{"compound": "ScMo2", "space_group": "P4/nmm", "method": "DFT-r2SCAN", "atomic volume [Å³/atom]": 18.1}
{"compound": "YIn3O3", "space_group": "P-3m1", "system": "spin polarisation off", "method": "DFT-r2SCAN", "ΔE_f [eV atom⁻¹]": -1.83}
{"compound": "Ca3TiOS4", "space_group": "P-1", "method": "DFT-r2SCAN", "ΔE_f [eV atom⁻¹]": -2.40}
{"compound": "YFeN2", "space_group": "Pnma", "method": "DFT-r2SCAN", "net magnetization [μ_B/atom]": 0.00}
{"compound": "Gd2S3-type yttrium oxide", "method": "r²SCANh", "atomic volume [Å³/atom]": 12.7, "measured": "Y2O3 (Ia-3): volume = 14.91 Å³/atom (diffraction)"}
{"compound": "KNiO2", "space_group": "C2/c", "method": "r²SCAN+U", "net magnetization [μ_B/atom]": 0.00}
{"compound": "Mn5BeB2", "space_group": "I4/mcm", "system": "(001) surface", "method": "DFT-r2SCAN", "work function φ [eV]": 4.80}
{"compound": "Cd3Sn", "space_group": "Pm-3m", "system": "start: HSE06", "method": "G0W0 from HSE06 with spin-orbit coupling", "G0W0 class margin [eV]": 0.31, "E_inv (G0W0, negative for inverted bands) [eV]": -3.26, "lasting inversion energy from one-shot GW [eV]": 0.00}
{"compound": "MnRhB", "space_group": "P-62m", "method": "DFT-r2SCAN", "ΔE_f [eV atom⁻¹]": -0.38}
{"compound": "Li8MnCr(PO4)2P2", "space_group": "P-4", "method": "DFT-HSE06", "ΔE_f [eV atom⁻¹]": -1.96}
{"compound": "Mn2Pd", "space_group": "Immm", "method": "DFT-r2SCAN", "net magnetization [μ_B/atom]": 0.00}
{"compound": "Nb2Mn2Al", "space_group": "C2/m", "method": "DFT-r2SCAN", "compression modulus [GPa]": 126}
{"compound": "magnesium cyanamide", "space_group": "R-3m", "method": "the RPA on formation and cohesion (on r²SCAN's orbitals)", "RPA formation energy [eV atom⁻¹]": -0.67, "RPA atomization energy per atom [eV atom⁻¹]": 5.17, "measured": "formation enthalpy = -60.3 kcal/mol (298 K)"}
{"compound": "Mn3Ti2TcO9 (10-14) surface", "space_group": "P3c1", "method": "r²SCAN+U", "remark": "may be polar", "surface energy per unit area [J/m²]": 1.44}
{"compound": "Lu3CuO5", "space_group": "P-6m2", "method": "DFT-r2SCAN", "ΔE_f [eV atom⁻¹]": -3.21}
{"compound": "LaVAl2", "space_group": "R-3m", "method": "DFT-r2SCAN", "theoretical density [g/cm^3]": 4.80, "energy above the convex hull of competing phases [meV atom⁻¹]": 82, "energy of cohesion [eV atom⁻¹]": 4.31, "DOS at E_F [per eV per atom]": 0.61}
{"compound": "Ba2RuNbO6", "space_group": "Pm-3m", "method": "DFT-r2SCAN", "atomic volume [Å³/atom]": 13.4}
{"compound": "VN", "space_group": "P63/mmc", "method": "DFT-r2SCAN", "ΔE_f [eV atom⁻¹]": -1.31, "measured": "VN (B1, Fm-3m): formation enthalpy = -217.3 kJ/mol"}
{"compound": "Mn4CoGe", "space_group": "P4_2/mmc", "method": "DFT-r2SCAN", "theoretical density [g/cm^3]": 7.11, "energy above the convex hull of competing phases [meV atom⁻¹]": 50, "energy of cohesion [eV atom⁻¹]": 3.74, "DOS at E_F [per eV per atom]": 0.48}
{"compound": "ordered Sc0.75Al0.25N", "space_group": "Pmn2_1", "method": "DFT-r2SCAN", "ΔE_f [eV atom⁻¹]": -1.90}
{"compound": "La3Hf4N3", "space_group": "R-3m", "method": "DFT-r2SCAN", "ΔE_f [eV atom⁻¹]": -1.03}
{"compound": "BaSnRuO5", "space_group": "P-6m2", "method": "DFT-r2SCAN", "atomic volume [Å³/atom]": 13.2}
{"compound": "VMnC", "space_group": "P2_12_12", "method": "DFT-r2SCAN", "theoretical band gap [eV]": 0.00}
{"compound": "monoclinic vanadium sesquioxide", "method": "r²SCAN+U", "remark": "the magnetic order is undecided", "net magnetization [μ_B/atom]": 0.00}